DD-RSH-CAM with spin-orbit coupling gives Cd₂SeBr₂ (R3̄m, rhombohedral) a calculated minimum direct energy gap less the fundamental gap with the dielectric-dependent range-separated hybrid DD-RSH-CAM of 0.21 eV. r2SCAN gives YbHgSn (P6₃mc, hexagonal) a formation enthalpy of -0.58 eV atom⁻¹. r²SCAN+D3 predicts that PbCl2-type BaBrCl (Pnma) has a ρ of 4.51 g cm⁻³ and an energy above the convex hull of competing phases of -20 meV/atom. As measured, BaBrCl (Pnma) has a density of 4.5 g/cm³ (Eu-doped). r2SCAN gives HfGeO4 (I41/a) a total magnetic moment per atom of 0.00 μB/atom. PBEsol, quasi-harmonic to first order predicts that BaAl₂Si₂ (Pnma, orthorhombic) has an αL (directional mean, 300 K, PBEsol) of 10.6 ×10⁻⁶ K⁻¹, a linear thermal expansivity α averaged from 300 K to 1000 K using the PBEsol functional of 11.4 ×10⁻⁶ K⁻¹, a PBEsol Grüneisen parameter γ at 300 K of 1.17 and a PBEsol thermal pressure coefficient at 300 K of 1.90 MPa/K. PBE with spin-orbit coupling, by independent particles and with the shift to HSE06's gap predicts that LiZr2N3 (C2/m) (gap: HSE06, wavelength: 589, thickness: 500) has an ε∞ (IPA+SOC) of 9.13. vdW-DF-cx gives Sn₄As₂Te (R3̄m, rhombohedral) a formation enthalpy of -0.13 eV atom⁻¹. r²SCAN, averaged at 300 K predicts that gallium monoselenide (P6̄m2, hexagonal) has a ⟨mh*⟩ of 0.34 m₀. In the lab, GaSe (P-6m2) shows a hole mass of 1.1 m_e (epsilon (AB stacking), in the basal plane, 85 K, ARPES). r²SCAN+rVV10 gives anti-K2NiF4-type Ca₄Sb₂O a static εr of 21.9. r2SCAN gives Be₂BrF₃ (C2, monoclinic) a ρ of 2.68 g cm⁻³ and an energy above the convex hull of competing phases of 23 meV/atom. r²SCAN, of the electrons alone, at long wavelengths gives Ca2MgP2 (Pnma) a birefringence Δn of 0.033 and a refractive index n of 2.687. r²SCAN+rVV10 predicts that TlC2O2 (C2/m) has a formation enthalpy of -0.66 eV atom⁻¹. r2SCAN gives RaAu (Pm-3m) a total magnetic moment per atom of 0.00 μB/atom. an independent-particle absorption spectrum (r²SCAN, shifted to HSE06's gap) predicts that cubic pyrochlore cadmium niobate has a birefringence at a wavelength of 589 nm of 0.000, a refractive index at 589 nm of 2.37 and a calculated energy of the absorption threshold above the fundamental gap of 0.52 eV. HSE06 predicts that CsBr₂F (P4mm, tetragonal) has a calculated direct band gap of 3.16 eV. r2SCAN predicts that Nb₃Re (P4/mmm, tetragonal) has an incompressibility of 221 GPa.